DFT results

Compound; Symmetry; Case; lab value; Theory; Remark; Result
TiIrCoAl; F-43m; -; -; MACE-MPA-0 (machine-learned potential); -; "G_H 69.08 GPa; VRH-averaged elastic modulus E 187.0 GPa; elastic stiffness coefficient c11 252.7 GPa; elastic stiffness coefficient c12 192.6 GPa; elastic stiffness coefficient c44 119.3 GPa; ν_H 0.353"
WMo3; Fm-3m; at p = 5 GPa; -; HSE; -; "G_H 160.2 GPa; VRH-averaged elastic modulus E 411.8 GPa; elastic stiffness coefficient c11 590.5 GPa; elastic stiffness coefficient c12 185.0 GPa; elastic stiffness coefficient c44 136.7 GPa; ν_H 0.286"
Mn3Fe2Co; Pm; -; -; PET-OMat-S (machine-learned potential); -; "G_H 60.68 GPa; VRH-averaged elastic modulus E 153.2 GPa; ν_H 0.262; speed of sound (longitudinal, polycrystalline) 4.749 km/s; S-wave velocity of the polycrystalline material 2.696 km/s; Θ_D (elastic) 399.8 K"
Sn5Ge10Si; P3m1; -; -; MACE-MPA-0 (machine-learned potential); -; "G_H 24.81 GPa; VRH-averaged elastic modulus E 65.22 GPa; elastic stiffness coefficient c11 92.27 GPa; elastic stiffness coefficient c12 42.94 GPa; elastic stiffness coefficient c13 37.08 GPa; elastic stiffness coefficient c33 109.3 GPa"
CGe11Si2; R3m; -; -; PET-OMat-S (machine-learned potential); -; "G_H 45.33 GPa; VRH-averaged elastic modulus E 110.5 GPa; elastic stiffness coefficient c11 127.9 GPa; elastic stiffness coefficient c12 38.93 GPa; elastic stiffness coefficient c13 26.47 GPa; elastic stiffness coefficient c33 150.8 GPa"
MgZn3C4N8; R-3m; -; -; BEEF-vdW; -; "G_H 33.13 GPa; VRH-averaged elastic modulus E 89.55 GPa; elastic stiffness coefficient c11 130.9 GPa; elastic stiffness coefficient c12 57.31 GPa; elastic stiffness coefficient c13 63.13 GPa"
Ta2Mo5; R-3m; -; -; EAM (force field); -; "G_H 104.5 GPa; VRH-averaged elastic modulus E 274.1 GPa; elastic stiffness coefficient c11 385.2 GPa; elastic stiffness coefficient c12 175.5 GPa; elastic stiffness coefficient c13 170.4 GPa; elastic stiffness coefficient c33 376.8 GPa"
Hf2TiRuO8; C2/m; -; -; PET-OMat-S (machine-learned potential); -; "G_H 91.06 GPa; VRH-averaged elastic modulus E 239.1 GPa; ν_H 0.313; speed of sound (longitudinal, polycrystalline) 6.705 km/s; S-wave velocity of the polycrystalline material 3.498 km/s; Θ_D (elastic) 512.0 K"
hafnium silicon selenide; P4/nmm; -; -; GGA-PBEsol; -; "G_H 86.66 GPa; VRH-averaged elastic modulus E 211.8 GPa; elastic stiffness coefficient c11 239.3 GPa; elastic stiffness coefficient c12 78.95 GPa; elastic stiffness coefficient c13 87.62 GPa; elastic stiffness coefficient c33 169.2 GPa"
In6N4PAs; P3m1; -; -; r²SCAN; -; "G_H 37.52 GPa; VRH-averaged elastic modulus E 99.79 GPa; elastic stiffness coefficient c11 148.3 GPa; elastic stiffness coefficient c12 72.65 GPa; elastic stiffness coefficient c13 66.84 GPa; elastic stiffness coefficient c33 171.8 GPa"
lithium tetrachlorogallate; I-4; -; -; WC; -; "G_H 3.17 GPa; VRH-averaged elastic modulus E 8.09 GPa; elastic stiffness coefficient c11 7.98 GPa; elastic stiffness coefficient c12 3.19 GPa; elastic stiffness coefficient c13 6.51 GPa"
MgSc2SiO6; R-3; -; -; SevenNet-0 (machine-learned potential); -; "G_H 87.16 GPa; VRH-averaged elastic modulus E 222.1 GPa; elastic stiffness coefficient c11 325.7 GPa; elastic stiffness coefficient c12 136.3 GPa; elastic stiffness coefficient c13 72.68 GPa; elastic stiffness coefficient c33 277.0 GPa"
Na2CeN2; P-3m1; -; -; PET-OMat-S (machine-learned potential); -; "G_H 37.21 GPa; VRH-averaged elastic modulus E 89.95 GPa; elastic stiffness coefficient c11 177.3 GPa; elastic stiffness coefficient c12 77.55 GPa; elastic stiffness coefficient c13 24.08 GPa; elastic stiffness coefficient c33 32.67 GPa"
MgCdCu3Sn; P6_3mc; -; -; PET-OMAD-S (machine-learned potential); -; "G_H 30.24 GPa; VRH-averaged elastic modulus E 81.96 GPa; elastic stiffness coefficient c11 139.3 GPa; elastic stiffness coefficient c12 66.85 GPa; elastic stiffness coefficient c13 69.49 GPa; elastic stiffness coefficient c33 160.4 GPa"
Mg2Co2Ga3; C2/m; -; -; PET-OMat-S (machine-learned potential); -; "G_H 37.98 GPa; VRH-averaged elastic modulus E 98.54 GPa; ν_H 0.297; speed of sound (longitudinal, polycrystalline) 4.809 km/s; S-wave velocity of the polycrystalline material 2.584 km/s; Θ_D (elastic) 343.3 K"
Sr2AgGa; R3m; -; -; PET-OMat-S (machine-learned potential); -; "G_H 8.24 GPa; VRH-averaged elastic modulus E 21.75 GPa; elastic stiffness coefficient c11 45.83 GPa; elastic stiffness coefficient c12 21.55 GPa; elastic stiffness coefficient c13 11.25 GPa; elastic stiffness coefficient c33 20.59 GPa"
NiZn2In; P63/mmc; -; -; PET-OMat-S (machine-learned potential); -; "G_H 32.98 GPa; VRH-averaged elastic modulus E 88.15 GPa; elastic stiffness coefficient c11 149.4 GPa; elastic stiffness coefficient c12 110.6 GPa; elastic stiffness coefficient c13 26.96 GPa; elastic stiffness coefficient c33 185.1 GPa"
CaGdIrPt; Amm2; -; -; MACE-MPA-0 (machine-learned potential); -; "G_H 30.79 GPa; VRH-averaged elastic modulus E 81.95 GPa; ν_H 0.331; speed of sound (longitudinal, polycrystalline) 3.393 km/s; S-wave velocity of the polycrystalline material 1.706 km/s; Θ_D (elastic) 200.5 K"
PbS; I4/mmm; -; "PbS (Fm-3m): shear modulus 27.9 GPa (isotropic average of measured elastic constants), Poisson's ratio 0.276 (isotropic average of measured elastic constants); PbS (galena, Fm-3m): Young's modulus 83.3 GPa"; rev-vdW-DF2; -; "G_H 31.43 GPa; VRH-averaged elastic modulus E 79.56 GPa; ν_H 0.266"
aluminum selenide; I4_1md; -; -; PET-OMAD-S (machine-learned potential); -; "G_H 18.51 GPa; VRH-averaged elastic modulus E 44.90 GPa; elastic stiffness coefficient c11 69.77 GPa; elastic stiffness coefficient c12 8.08 GPa; elastic stiffness coefficient c13 11.15 GPa; elastic stiffness coefficient c33 40.28 GPa"
CrAu5; C2/m; -; -; PET-OMat-S (machine-learned potential); -; "G_H 24.89 GPa; VRH-averaged elastic modulus E 65.99 GPa; ν_H 0.326; speed of sound (longitudinal, polycrystalline) 2.416 km/s; S-wave velocity of the polycrystalline material 1.229 km/s; Θ_D (elastic) 158.2 K"
SrAg2Te2; I4/mmm; -; -; rev-vdW-DF2; -; "G_H 13.36 GPa; VRH-averaged elastic modulus E 36.54 GPa; energy relative to the P-3m1 phase 66.52 meV/atom; ν_H 0.367; speed of sound (longitudinal, polycrystalline) 3.099 km/s"
Pt5PbP; P4/mmm; -; -; MACE-MPA-0 (machine-learned potential); -; "G_H 40.46 GPa; VRH-averaged elastic modulus E 113.3 GPa; elastic stiffness coefficient c11 234.1 GPa; elastic stiffness coefficient c12 186.3 GPa; elastic stiffness coefficient c13 146.8 GPa; elastic stiffness coefficient c33 273.4 GPa"
CuY2PSe2; I-4m2; -; -; SevenNet-0 (machine-learned potential); doubtful: the cell is unstable against strain in DFT; "G_H 9.83 GPa; VRH-averaged elastic modulus E 27.76 GPa; elastic stiffness coefficient c11 77.74 GPa; elastic stiffness coefficient c12 37.35 GPa; elastic stiffness coefficient c13 47.28 GPa; elastic stiffness coefficient c33 58.22 GPa"